Simulation summary

TiO₂ (P2₁/c, #14), using the HfO₂ cell parameters | PBE0 (remark: doubtful: a control may not isolate what it is meant to, or may not be quite as described) | calculated electronic band gap: 4.9 eV [experimental value: unstrained TiO2 (tetragonal): band gap = 3.05 eV]
NbN (I4₁md, #109), -1.2% biaxial strain parallel to (001) | HSE06 | calculated electronic band gap: 0.8 eV [experimental value: unstrained NbN (Fm-3m): band gap = 0 eV (a metal, no gap)]
MnCo (Pmma, #51), (001) biaxial strain, ε∥ = +1%, ε⊥ = 0 | r²SCAN | calculated electronic band gap: 0.0 eV
LaScIn (P4/nmm, #129) | HSE06 | calculated electronic band gap: 0.0 eV